Calculated properties

crystal  space group  case  theory  remark  calculated band gap [eV]  observed
intermetallic SrCu3  R-3m, no. 166  (11-20) facet, 4.2 Å film  N12-SX  -  0.0  -
intermetallic TiAg5  P4/mmm, no. 123  -  DFT-HSE06  -  0.0  -
PH4I  P4/nmm  sheet, 2 layers  HSE06+D3  -  4.2  -
intermetallic Sc3Ru2PdIn3  P-62m, no. 189  (10-10) facet, 19.8 Å film  DFT-PBEsol  -  0.0  -
ZnTe (zinc telluride)  Pmmn, no. 59  -  PBEsol+D3(BJ)  -  1.1  ZnTe (sphalerite, F-43m): band gap 2.2 eV
Ni3Bi2Te2 (nickel bismuth telluride)  -  (001) slab, about 12 Å thick (on the ordered crystal's own axes), with P for the outermost Bi  DFT-HSE06  -  0.0  -
NiGeO3  R-3  (0001) surface, 13.6 Å film  r2SCAN+rVV10  -  1.9  -
Ba2OsH6 (barium osmium hydride)  Fm-3m, no. 225  (111) facet, 18.4 Å film  N12-SX  -  1.9  -
Ra2SrPtO6 (radium strontium platinum oxide)  Fm-3m, no. 225  (110) facet, 6.1 Å film  DFT-HSE06  doubtful  0.6  -
Hf2TiGe2 (hafnium titanium germanide)  P4/mbm, no. 127  -  DFT-HSE06  -  0.0  -
Mg2ZrRh  P4mm  (110) surface, 6.9 Å film  DFT-PBEsol  -  0.0  -
intermetallic CoSn4  I41/acd, no. 142  (001) facet, 5.8 Å film  DFT-HSE06  -  0.0  -
Ta3TiC4 (tantalum titanium carbide)  -  (11-20) slab, about 8 Å thick ({110} on the underlying cubic axes), with W for the outermost Ta  DFT-HSE06  -  0.0  -
intermetallic La2Zn2AlIn  Cm, no. 8  -  DFT-HSE06  -  0.0  -
MgZn3SSe3  Cm, no. 8  (010) facet, 4.0 Å film  DFT-PBEsol  -  2.9  -
ScNbO4  C2/c  -  WC  -  3.3  ScNbO4 (P2/c): optical gap 4.8 eV (from a fit with excitons, not a Tauc plot, at room temperature, by diffuse reflectance, on a powder)